Calculated properties

Within revPBE, FeCoPtNi [R3m] is found to have a magnetic moment of 1.39 μ_B/atom. Measurements on Fe0.25Co0.25Ni0.25Pt0.25 (alloy, Fm-3m) find a saturation moment per atom of 1.464 μB (magnetization isotherm at 50 K).
Within AM05+U, ordered Hf0.5Ti0.5Mo0.5W0.5O4 [Pmmm] is found to have a magnetic moment of 0.25 μ_B/atom.
A (110)-oriented surface of L10 NiPt [P4/mmm] (11.5 Å film) was studied in GGA-PBE, where its magnetic moment equals 0.54 μ_B/atom.
A (010)-cut slab of FeCoB2 (about 8 Å thick (on the ordered crystal's own axes), with Ni for the outermost Fe) was studied in DFT-LDA, where its magnetic moment equals 0.11 μ_B/atom.
HfVO4 [Pc] was studied in SCAN, where its magnetic moment equals 0.17 μ_B/atom.
A (100)-oriented surface of Fe4Ni [C2/m] (11.5 Å film) was studied in GGA-PBEsol, where its magnetic moment equals 2.19 μ_B/atom.
Within LDA (VWN), a (001)-oriented surface of MnCu5 [P2/m] (6.3 Å film) is found to have a magnetic moment of 0.64 μ_B/atom.
A (111)-cut slab of NiAg3 (about 9 Å thick, with Pt for the outermost Ag) was studied in r²SCAN, where its magnetic moment equals 0.29 μ_B/atom.
A (0001)-cut slab of Pt2Ni (about 13 Å thick ({111} on the underlying cubic axes), with Rh for the outermost Pt) was studied in GGA-PBE (remark: doubtful), where its magnetic moment equals 0.68 μ_B/atom.
Within DFT-LDA, a (010)-oriented surface of BiVN2F2 [Cmmm] (15.1 Å film) is found to have a magnetic moment of 0.11 μ_B/atom.
FeMoSi2 [P21] was studied in GGA-PBEsol, where its magnetic moment equals 0.08 μ_B/atom.
Within GGA-PBE, HfVSe4 [P21/c] is found to have a magnetic moment of 0.18 μ_B/atom.
A (010)-oriented surface of CoNiB [Ima2] (7.5 Å film) was studied in GGA-PBE, where its magnetic moment equals 0.28 μ_B/atom.
A (10-10)-cut slab of CV2 (about 10 Å thick, with Ta for the outermost V) was studied in GGA-PBEsol, where its magnetic moment equals 0.02 μ_B/atom.
Ti3InO6 [R3] was studied in GGA-PBEsol, where its magnetic moment equals 0.29 μ_B/atom.
Within revPBE, a (110)-cut slab of GaCo (about 12 Å thick, with Hf for the outermost Ga) is found to have a magnetic moment of 0.01 μ_B/atom.
Within GGA-PBEsol, a (001)-oriented surface of MnP [Pnma] (5.8 Å film) is found to have a magnetic moment of 0.93 μ_B/atom.
Within revPBE, CoFe [Cmme] is found to have a magnetic moment of 2.18 μ_B/atom. In the lab, CoFe (Pm-3m) shows a saturation moment per atom of 2.4 μB (nearly complete atomic order).
A (101)-oriented surface of CuAl2-type CrSb2 (4.2 Å film) was studied in r²SCAN, where its magnetic moment equals 1.30 μ_B/atom.
Ba2ReGeO6 [P-3m1] was studied in GGA-PBEsol, where its magnetic moment equals 0.27 μ_B/atom.
Within WC, a (110)-oriented surface of Al2MnCu [P4/mmm] (7.9 Å film) is found to have a magnetic moment of 0.60 μ_B/atom.
Within GGA-PBEsol, ordered CrTa0.5Nb0.5O4 [Imm2] is found to have a magnetic moment of 0.50 μ_B/atom.
A (10-10)-oriented surface of hexagonal close-packed Ni (8.6 Å film) was studied in GGA-PBE, where its magnetic moment equals 0.65 μ_B/atom.
Within GGA-PBE, a (001)-cut slab of Fe2Co (about 12 Å thick ({110} on the underlying cubic axes)) is found to have a magnetic moment of 2.34 μ_B/atom.